First-principles data

formula; space group; theory; remark; formation energy [eV/atom]; experiment
Mg3Sc2Ru; P4/mmm; AM05; -; -0.26; -
tetragonal intermetallic Ta3Ga; P4/mmm; r²SCAN; -; -0.18; -
orthorhombic Ni4Sr2Si3Ge; Amm2; MACE-MPA-0 (machine-learned potential); -; -0.55; -
tetragonal Na2TeO4; I4/mmm; r²SCAN; -; -1.47; Na2TeO4 (phase not stated): formation enthalpy -313 kcal/mol (298 K)
monoclinic Cu2SbAsS8; C2; HSE06+D3(BJ); -; -0.02; -
rhombohedral GaIn3NSb3; R3m; PET-MAD-S 1.6 (machine-learned potential); -; 0.05; -
Ba4Mg; I4/m; PBEsol; -; -0.01; -
SrZn2AlSi; Imm2; LDA; -; -0.40; -
chalcopyrite SnZnAs2; -; MS1; -; -0.18; formation enthalpy -58.6 kJ/mol
triclinic AgYNa2I5Br; P1; TM; doubtful: it includes the strain energy of another functional's geometry; -1.35; -
cubic intermetallic TiRhCuAl; F-43m; PBEsol; -; -0.63; -
tetragonal intermetallic PtAl4Sn; P4/mmm; r²SCAN; -; -0.42; -
hexagonal rhenium gallium carbide Re2GaC; P6_3/mmc; LDA; -; 0.30; -
cubic Sr2NF; Fd-3m; r2SCAN+D3(BJ)-ATM; doubtful: it includes the strain energy of another functional's geometry; -2.13; -
orthorhombic intermetallic Ru2PtNi; Pmm2; MS1; doubtful: it includes the strain energy of another functional's geometry; 0.01; -
tetragonal silver mercury indium selenide AgHg2InSe4; I-42m; LDA; -; -0.29; -
rhombohedral Al3In2P2Sb3; R3m; PET-OMat-S (machine-learned potential); -; -0.18; -
CsLiCdS2; I-4m2; LAK; -; -1.32; -
monoclinic SiGeC3; Cm; vdW-DF-cx; doubtful: it includes the strain energy of another functional's geometry; 0.75; -
hexagonal tin vanadium telluride SnVTe4; P-6m2; r2SCAN+rVV10; -; -0.14; -
monoclinic potassium sodium zinc oxide KNaZn3O4; Cm; r²SCAN; -; -1.58; -
trigonal TiP2O6F2; P-3; LDA; doubtful: it includes the strain energy of another functional's geometry; -2.84; -
orthorhombic cadmium zinc selenide Cd2Zn3Se5; Imm2; PBEsol; -; -0.62; -
cubic magnesium hydride MgH2; Fm-3m; PBEsol; -; -0.12; MgH2 (P42/mnm): formation enthalpy -76.1 kJ/mol, or -0.263 eV per atom
hexagonal yttrium silver silicide YAgSi; P6_3mc; r²SCAN; -; -0.62; -
tetragonal intermetallic Ag2NiAl3; P4/mmm; optB88-vdW; -; -0.22; -
monoclinic scandium niobium sulfide ScNbS4; P2/c; optB88-vdW; doubtful: it includes the strain energy of another functional's geometry; -1.40; -
trigonal Ca3SSe2; P-3m1; MACE-MPA-0+D3(BJ) (machine-learned potential); -; -2.19; -
orthorhombic lead cadmium tin sulfide Pb2CdSnS4; Pmm2; HSE06; doubtful: it includes the strain energy of another functional's geometry; -0.51; -
HfAuZnIn; F-43m; r2SCAN+rVV10; -; -0.22; -
rhombohedral barium rhodium antimonide BaRh2Sb; R-3m; PBEsol; -; -0.51; -
RbLiMgO2; C2/m; MACE-MPA-0 (machine-learned potential); -; -2.02; -